vdW-DF3-opt1 predicts that tetragonal Ta2Nb2Ru (I4/mmm, no. 139) has an electronic DOS in a window of about ±0.2 eV centered on the Fermi energy of 0.630 states/eV per atom.
DFT-r2SCAN gives tetragonal Ti2Pt9Pd (P4/mmm, no. 123) an electronic DOS in a window of about ±0.4 eV centered on the Fermi energy of 0.734 states/eV per atom.
MACE-MPA-0 (machine-learned potential) predicts that a neutral Pt vacancy in Ti3Pt2Ga (P4/mmm) (24-atom cell, from the pure elements) has a ΔEf of 3.0 eV.
PET-OMat-S (machine-learned potential) gives Mn4CoTe6 (R-3) a ΔHf of -0.2 eV atom⁻¹.
optPBE-vdW predicts that substitutional P on the As site in orthorhombic Sr2CaNAs (Imma, no. 74) (1 out of 8) has a calculated largest energy gap near the Fermi level of 0.391 eV and a calculated highest occupied to lowest unoccupied eigenvalue gap of 0.391 eV.
r2SCAN+rVV10 gives the (11-20) surface of Hg4ZnSe2Te3 (R3m) (6.6 Å film) (remark: doubtful: it includes the strain energy of another functional's geometry) a specific surface energy of 0.3 J/m^2.
DFT-PBEsol predicts that trigonal Fe7GaAl4 (P-3m1, no. 164) (remark: without LO-TO splitting) has a highest-frequency Γ mode without LO–TO splitting of 389 cm^-1.
DFT-r2SCAN gives the (110) surface of IrIn3 (Pnma) (11.1 Å film) a calculated energy band gap of 0.0 eV. As measured, bulk IrIn3 (P42/mnm) has a band gap of 0 eV (metallic, no gap).
SG4 predicts that tetragonal BaAg4Zn4(101) surface (I4/m, no. 87) (8.1 Å thin film) has an E_vac − EF of 3.4 eV.
TASK predicts that cubic NbW2Mo(110) surface (F-43m, no. 216) (11.2 Å thin film) has an E_vac − EF of 4.3 eV.
DFT-PBEsol predicts that tetragonal Mg3Hg2Se5 (I-4m2, no. 119) (remark: without LO-TO splitting) has a highest-frequency Γ mode without LO–TO splitting of 309 cm^-1.
r2SCAN+rVV10 gives substitutional As on the O site in O1-nickel dioxide (1 out of 18) a reflectance (589 nm) of 43.31 %, a refractive index n (λ = 589 nm) of 3.755, an extinction coefficient κ (λ = 589 nm) of 1.971, a refractive index n (λ = 193 nm) of 1.163 and an extinction coefficient κ (λ = 193 nm) of 1.438.
PBEsol+SOC predicts that cubic chromium(311) surface (Im-3m, no. 229) (3.8 Å thin film) (remark: doubtful) has a specific surface energy of 3.6 J/m^2. In experiments on Cr (bcc, Im-3m), the mean surface energy is 2.2 J/m².
DFT-r2SCAN gives rhombohedral TiMoC (R3m, no. 160) an a-axis length of 5.960 Å and a unit cell dimension c of 14.80 Å.
DFT-PBEsol predicts that Li2Cu2TiS4 (I-42m) has a calculated largest energy gap near the Fermi level of 1.659 eV and a calculated highest occupied to lowest unoccupied eigenvalue gap of 1.659 eV.
DFT-PBEsol gives As substituting for Si in MgLaPdSi2 (I-4m2) (1 in 10) a substitution energy E_sub of -0.5 eV.